First-principles data

Task: estimate the r²SCAN result for tetragonal InCuZr$_2$ (I4/mmm).
Answer: volume 19.4 Å³/atom

Task: estimate the r2SCAN+U+rVV10 result for KNiBr3 (P63/mmc).
Answer: volume 27.6 Å³/atom

Q: What does r²SCAN give for tetragonal GaPt$_5$As (P4/mmm)?
A: The volume is 15.7 Å³/atom.

Q: What does r2SCAN+rVV10 give for orthorhombic BiSnCa$_4$H (Cmcm)?
A: The volume is 27.2 Å³/atom.

Task: estimate the r²SCAN result for monoclinic Ag$_2$Ba$_4$N (P2$_1$/m).
Answer: volume 40.2 Å³/atom

Task: estimate the r²SCAN result for tetragonal PtCrTi$_2$N (P4/mmm).
Answer: volume 13.1 Å³/atom

Q: What does r2SCAN+rVV10 give for C2H12O4S (P21/c)?
A: The volume is 8.5 Å³/atom.
Measurements on C2H12O4S (P21/c) find a volume of 9.34 Å³/atom (195 K, diffraction).

Task: estimate the r²SCAN result for orthorhombic PdRhZr (Cmmm).
Answer: volume 16.3 Å³/atom